Simulation summary

demicheleite-(Br) (bismuth sulfobromide), -4.5% biaxial (100) strain at constant perpendicular cell length | PBE+D3(BJ) | static dielectric constant: 28.6
ZrHfO4 (zirconium hafnium oxide) in I-4m2 | GGA-PBEsol | static dielectric constant: 14.1; vs experiment: Hf0.5Zr0.5O2 (ferroelectric orthorhombic, Pca21): static permittivity = 40 (film, 10 nm, C-V measurement)
InAl4N5 in R-3m, -2.25% biaxial strain in the (0001) plane, other dimensions held | GGA-PBEsol | static dielectric constant: 19.1
α-tellurium dioxide, -2.4% [110] uniaxial strain | GGA-PBEsol | static dielectric constant: 25.7; vs experiment: unstrained TeO2 (P41212): static permittivity = 23.4 (single crystal, 298 K)